DFT results

| compound | symmetry | case | method | remark | result | experiment |
|---|---|---|---|---|---|---|
| half-Heusler TbNiSb | - | - | PET-OMat-S (machine-learned potential) | - | volume 22 Å³ per atom | volume 21.11 Å³/atom (diffraction) |
| ordered Hf₀.₅Zr₀.₅S₂ | - | freestanding sheet, in-plane strain: +3%, biaxial | PBEsol | - | calculated smallest direct gap 1.370 eV | - |
| TiSiC₂ | P3m1 | - | PBE0 | - | calculated smallest direct gap 2.337 eV | - |
| NiPt₆Ge | P4/mmm | - | WC | - | net magnetic moment 0.0 μB per atom | - |
| SiC | Cm | - | r²SCAN | - | density of states within about 0.2 eV of the Fermi level 0.144 states/eV per atom | - |
| MnFeCo | I4mm | uniaxial strain ∥ [100]: -2% | PBEsol | - | net magnetic moment 2.1 μB per atom | - |
| NaCuSe | P4/nmm | - | LDA | - | formation energy -0.6 eV per atom | - |
| Nb₄CN₃ | Cmmm | sheared by +2.25% between the [001] and [010] axes | PBEsol | - | density of states within about 0.2 eV of the Fermi level 0.401 states/eV per atom; energy relative to the unstrained cell 2.217 meV/atom; shear stress 2.934 GPa | - |
| Mg4Sb2Se | P4/mmm | - | PBEsol | - | formation energy -0.3 eV per atom | - |
| Pb₃ZrTi₂O₉ | Cmmm | - | LDA | - | hole mass (harmonic mean over directions) 0.448 m_e | - |
| Al6SiGe | P-6m2 | +3% uniaxial strain along [1-100], other dimensions held | PBE | - | mean distance to the nearest neighbour 2.832 Å; shortest distance from Ge to its first shell of neighbours 2.844 Å; longest distance from Ge to its first shell of neighbours 2.940 Å | - |
| SrHfCO | P3m1 | - | MACE-MPA-0 (machine-learned potential) | - | elastic constant C44 12.93 GPa; Poisson's ratio (Hill average) 0.398; longitudinal speed of sound in a polycrystal 4.477 km/s; transverse speed of sound in a polycrystal 1.842 km/s; elastic Debye temperature 235.2 K | - |
| PdNi₂ | C2/c | biaxially strained by +0.8% in the (010) plane | PET-OMat-S (machine-learned potential) | - | volume 13 Å³ per atom | - |
| NaLiNb2O6 | R3 | +0.8% biaxial strain in the (11-20) plane | PET-OMAD-S+D3(BJ) (machine-learned potential) | - | volume 11 Å³ per atom | - |
| defect chalcopyrite CdIn₂Te₄ | - | - | LDA | - | calculated smallest direct gap 0.752 eV | smallest direct gap 1.25 eV (293 K, unpolarized, optical absorption) |
| rocksalt PbSe | - | - | LDA | doubtful: differences from other cells or methods may come from unequal k-meshes, smearings or other settings; without LO-TO splitting | highest zone-center phonon frequency 62 cm⁻¹ | zone-centre TO phonon 44 cm⁻¹ (NaCl type, 77 K) |
| ZnSnO2 | P4mm | - | rev-vdW-DF2 | doubtful | hole mass (harmonic mean over directions) 0.862 m_e | - |
| CaGe2 | I4/mmm | - | MACE-MPA-0 (machine-learned potential) | - | volume 22 Å³ per atom | - |
| HfGeO4 | I-4m2 | - | PBE | - | formation energy -2.4 eV per atom | - |
| GeHfCSn | P3m1 | - | PBE | doubtful: it includes the strain energy of another functional's geometry | formation energy 0.2 eV per atom | - |
| Ga₃PSb₂ | P3m1 | lattice fixed to that of In₃PSb₂ | PBEsol | - | mean distance to the nearest neighbour 2.654 Å; mean distance from the Ga site to its 4 nearest neighbours 2.735 Å | - |
| NaSrMn2F7 | Imma | - | PBE+U | - | largest spin moment on one atom 4.670 μB | - |
| CrOCl | - | freestanding sheet, in-plane strain: +0.8%, biaxial | PBEsol | - | largest spin moment on one atom 2.407 μB; energy relative to the unstrained cell 1.442 meV/atom; mean in-plane stress, positive in tension 1.442 N/m | - |
| BN | P6̄m2 | biaxially strained by -1% in the (0001) plane | r2SCAN+rVV10 | doubtful | hole mass (harmonic mean over directions) 0.918 m_e | - |